At the SOGGA level, Ba₃SrO₄ (space group No. 65) shows a ΔHf of -2.60 eV atom⁻¹.
According to SevenNet-l3i5 (machine-learned potential), hexagonal Co₂Ge (space group No. 194) has a lowest q = 0 optical phonon frequency ν_opt (minus sign if imaginary) of -80.76 cm⁻¹.
According to MACE-MPA-0 (machine-learned potential), Sn₂GeSe₃ (space group No. 156) (remark: doubtful) has a ΔHf of -0.36 eV atom⁻¹.
According to PET-OMat-S (machine-learned potential), Cu₅Si (space group No. 189) has a bulk modulus B of 141 GPa.
At the PBEsol level, V₂Zn₃ (space group No. 2) shows a lattice parameter a of 2.816 Å, a unit-cell edge length b of 4.731 Å, a cell parameter along the c axis of 5.480 Å, a density of 7.363 g/cc, an average distance from each atom to its closest neighbor of 2.497 Å and an average bond length from Zn to its 12 closest atoms of 2.688 Å.
At the r2SCAN level, BaIr2Ru (space group R3m) shows a density of 10.74 g/cc, an average distance from each atom to its closest neighbor of 2.692 Å, a lattice parameter a of 4.424 Å, a cell parameter along the c axis of 17.05 Å and an average Ru-site bond length (6 nearest neighbors) of 2.584 Å.
At the OFR2 level, Pb₂AlTaO₆ (space group No. 225) (ε_biax = -1% in the (001) plane) shows an energy relative to the unstrained structure of 2.561 meV per atom and a ⟨σ∥⟩ (tension positive) of -3.287 GPa.
At the r²SCAN+SOC level, MoIr (space group No. 123) shows a density of states within about 0.2 eV of the Fermi energy of 0.479 states/eV per atom.
According to PBE0-1/3, CdHg₂Zn₃Te₆ (space group No. 25) has a computed energy gap of 2.35 eV.
At the PBEsol level, Be₂ZnHgS₄ (space group No. 111) (ε_biax = -1% in the (001) plane) shows a static k value of 10.3.
According to r2SCAN, ScInN₂ (space group No. 12) (uniaxial strain ∥ [001]: +2.4%) has a lattice parameter a of 10.70 Å, a unit-cell edge length b of 3.232 Å, a cell parameter along the c axis of 5.738 Å, a density of 6.363 g/cc, an average distance from each atom to its closest neighbor of 2.268 Å and a shortest center-to-vertex distance in the N coordination polyhedron of 2.241 Å.
At the r2SCAN level, HfIr₂B₂ (space group No. 139) (lattice fixed to that of HfCo₂B₂) shows a computed energy gap of 0.00 eV.
At the PET-OMat-S (machine-learned potential) level, Cd₄SSe₂Te (space group No. 82) shows a ΔHf of -0.58 eV atom⁻¹.
According to rSCAN, Cu3Au-type PdCu₃ (under 1.5 GPa pressure) has a volume per atom of 12.3 Å^3/atom. Measurements on PdCu3 (Pm-3m) at ambient pressure find a volume of 12.56 Å³/atom (diffraction).
According to PET-MAD-S 1.6+D3(BJ) (machine-learned potential), Bi₃SbS₄F₄ (space group No. 6) (remark: doubtful: the cell and its end members may not have kept one structure) has a mixing energy relative to BiSF and SbSF in the Pnma structure of 2.175 meV per atom.
According to PET-OMAD-S (machine-learned potential), In2Al2PBi3 (space group R3m) has an elastic constant C44 of 15.51 GPa, a Poisson's ratio (Voigt–Reuss–Hill average) of 0.340, an isotropic aggregate VP of 3.155 km/s, a transverse acoustic velocity vT in polycrystalline form of 1.555 km/s and an elastic Debye temperature θD of 164.8 K.
At the PBEsol level, CsNdS₂ (space group No. 194) ((0001) plane strained biaxially by +3%, remaining dimensions unchanged) shows a computed energy gap of 0.00 eV.
According to r2SCAN, Fe₃PtNi₂ (space group No. 65) (remark: without LO-TO splitting) has a highest-frequency Γ mode without LO–TO splitting of 274 cm⁻¹.
According to r²SCAN+D3(BJ), NbS₂ (space group No. 12) has a density of 4.497 g/cc, an average distance from each atom to its closest neighbor of 2.472 Å and an average bond length from Nb to its 2 closest atoms of 2.472 Å. Experimentally, NbS2 (phase not stated) has a density of 4.4 g/cm³.
At the PET-MAD-S 1.6 (machine-learned potential) level, Sc₄BiTe₄ (space group No. 12) shows a bulk modulus B of 43 GPa.
According to LDA (VWN), NaBaAlH₆ (space group No. 216) has a harmonic average of the effective mass of holes over crystal directions of 0.684 mₑ.
According to HSE06, MgB2O4 (space group Cccm) (remark: without LO-TO splitting) has a highest-frequency Γ mode without LO–TO splitting of 1292 cm⁻¹.
According to PBEsol, Ca₂MnNi₂ (space group No. 12) has a density of states within about 0.4 eV of the Fermi energy of 0.723 states/eV per atom, a G_Hill of 34.79 GPa, a Young's modulus (Voigt–Reuss–Hill average) of 88.43 GPa, a largest atomic spin magnetic moment of 3.401 μB, a Poisson's ratio (Voigt–Reuss–Hill average) of 0.271 and an isotropic aggregate VP of 4.948 km/s.
According to PET-OMat-S (machine-learned potential), YCoSi (space group No. 129) has a volume per atom of 17.4 Å^3/atom.